DFT results

G-phase Sc6Co16Si7 | r2SCAN meta-GGA | formation energy -0.54 eV atom⁻¹
glaserite-type K3Na(SeO4)2 [P-3m1] | HSE06 hybrid DFT | formation energy -1.43 eV atom⁻¹
CrAsO4 [P-421m] | PBE+U | site magnetic moment (max.) 2.40 μB | magnetic polarization J 0.00 T | energetic preference for ferromagnetism over the lowest-lying alternative ordering -15 meV per magnetic atom
Ba2HfS4 [I4/mmm] | r2SCAN meta-GGA | volume 27.6 Å³/atom
GdNi3 [R-3m] | DFT (PBE) | site magnetic moment (max.) 6.97 μB | magnetic polarization J 1.35 T | abs(P(EF)) 43 % | energetic preference for ferromagnetism over the lowest-lying alternative ordering 5 meV per magnetic atom; vs measured: saturation moment per atom 1.655 μB (polycrystal, 2 K, SQUID hysteresis loops)
Na2CdCl4 [Imma] | TASK | calculated bandgap 5.90 eV
K4Ca2As2Te [I4/mmm] | r²SCAN+rVV10 | mass per unit volume 2.61 g cm⁻³ | signed distance to the hull of all other phases (positive above) 28 meV per atom | cohesive energy of the solid 2.92 eV atom⁻¹
Cu2MnP2O7 [C2/c] | r²SCAN+U | formation energy -1.89 eV atom⁻¹
cubic CsK2Sb | DD-r²SCANH with spin-orbit coupling | calculated bandgap 2.21 eV; vs measured: band gap 1.0 eV (cubic, p-type photocathode)
BiTeBr [P3m1] | HSE06 hybrid DFT | calculated bandgap 1.71 eV; vs measured: band gap 0.47 eV (295 K, indirect, absorption edge)
AgCuAl2Te4 [I-4] | r²SCAN+rVV10 | volume 28.6 Å³/atom
Al(CN2)(NH2) [Ima2] | DFT (PBE) | volume 18.4 Å³/atom